Computed values

fcc Co by PBEsol => elastic constant C12 200.9 GPa, elastic constant C44 170.2 GPa, largest spin moment on one atom 1.657 μB, Poisson's ratio (Hill average) 0.291, longitudinal speed of sound in a polycrystal 6.605 km/s, transverse speed of sound in a polycrystal 3.584 km/s; vs experiment: C12 = 160 GPa (298 K), C44 = 92 GPa (298 K), Poisson's ratio = 0.337 (β (fcc), 298 K); Co (P63/mmc): longitudinal speed of sound = 5.73 km/s (298 K), transverse speed of sound = 3.04 km/s (polycrystal); Co (cubic close-packed (fcc), nanocrystalline, Fm-3m): ordered moment = 1.8 μB (film, 21.6 nm, for Co, 300 K, SQUID magnetometry)